compound & space group & case & measured & method & remark & result \\
\hline
AlSb & F-43m & (110) surface, 10.9 Å film & ionisation energy 5.22 eV ((110) face) & PBEsol & - & IP 4.9 eV \\
orthorhombic SiSeS & Ima2, orthorhombic & - & - & PET-OMAD-S+D3(BJ) (machine-learned potential) & - & formation energy from the elements -0.5 eV atom⁻¹ \\
rhombohedral ordered Ge1.5Si1.5N4 & R3, rhombohedral & neutral V_Ge, 28-atom supercell & - & PBE+D3 & - & total magnetization of the cell 4 μB; maximum site-projected spin moment 0.727 μB \\
tetragonal ordered Ga0.8Al0.2P & I-4m2, tetragonal & - & - & PBE & - & theoretical direct gap Eg,dir 1.615 eV \\
orthorhombic HfSnO4 & Cmmm, orthorhombic & (010)-oriented surface, slab thickness = 13.6 Å & - & LDA & doubtful: it includes the strain energy of another functional's geometry & specific surface energy 1.4 J m⁻² \\
rhombohedral ZnSiCS & R3m, rhombohedral & - & - & PBEsol+D3(BJ) & doubtful: it includes the strain energy of another functional's geometry & formation energy from the elements -0.2 eV atom⁻¹ \\
monoclinic BiSbTe3 & P2/m, monoclinic & - & - & PBE+D3(BJ) & - & avg. interlayer spacing 9.990 Å \\
ilmenite-type MgGeO3 & - & - & volume 9.67 Å³/atom (diffraction) & PBEsol & - & cell volume per atom 10 Å³/atom \\
AgAlTe2 & R-3m & (11-20) surface, 6.1 Å film & - & r2SCAN & doubtful: it includes the strain energy of another functional's geometry & specific surface energy 0.5 J m⁻² \\
NbW2S4Se2 & Cm & sheet, 2 layers & - & r²SCAN+rVV10+SOC & - & mean density of states in a window of roughly ±0.2 eV centred on EF 0.323 states/eV per atom \\
thenardite (Na2SO4) & - & - & refractive index 1.477 (at 589 nm, 293 K) & PBEsol & - & average high-frequency dielectric constant 2.280; polarization-averaged long-wavelength refractive index 1.510 \\
Pd2InSb & Pmn21 & (100) surface, 3.9 Å film & - & PBEsol & - & specific surface energy 1.0 J m⁻² \\
orthorhombic Ti3Cu2Al & Pmmn, orthorhombic & (010)-oriented surface, slab thickness = 16.7 Å & - & LDA & - & specific surface energy 2.3 J m⁻² \\
1T-PtTe2 & - & neutral H_i, 27-atom supercell & - & PBEsol & - & mean density of states in a window of roughly ±0.4 eV centred on EF 0.372 states/eV per atom \\
orthorhombic ZrTa4C5 & Immm, orthorhombic & (010)-oriented surface, slab thickness = 6.8 Å & - & PBE & - & specific surface energy 1.5 J m⁻² \\
Fe4CoPt2Ni & Amm2 & - & - & PET-OMat-S (machine-learned potential) & - & formation energy from the elements -0.1 eV atom⁻¹ \\
trigonal In3Ga2AlN6 & P3m1, trigonal & - & - & LDA & doubtful: it includes the strain energy of another functional's geometry & formation energy from the elements -0.6 eV atom⁻¹ \\
trigonal GaAl5N6 & P31m, trigonal & neutral O_i, 36-atom supercell & - & r2SCAN & - & maximum change in position of a host atom 0.552 Å \\
Janus SnSSe & - & two-dimensional structure, 1L & SnSSe (alloy, P-3m1): band gap 1.59 eV (nanostructure, diffuse reflectance) & HSE06@PBE & - & theoretical bandgap energy 1.6 eV \\
3R-WS2 & - & two-dimensional structure, 2-layer & - & rev-vdW-DF2 & doubtful & electron affinity χ 4.1 eV \\
KAlMo2O8 & P-3m1 & (10-10) surface, 4.9 Å film & - & r2SCAN & - & electron affinity χ 6.0 eV \\
cristobalite SiO2 & P41212, tetragonal & (001)-oriented surface, slab thickness = 8.6 Å & SiO2 (amorphous): electron affinity 0.9 eV (298 K) & PBE & - & electron affinity χ 4.1 eV \\
Zr3MoN4 & P-6m2 & Sn substituting for Zr (site 2 of 2), 1 in 12 & - & vdW-DF-C09 & - & mean density of states in a window of roughly ±0.4 eV centred on EF 0.591 states/eV per atom \\
trigonal InGa3Al2N6 & P3m1, trigonal & neutral In_Ga (site 2 of 3), 36-atom supercell & - & PBE & - & mean outward displacement of first-shell atoms from the defect site 0.157 Å; maximum change in position of a host atom 0.159 Å \\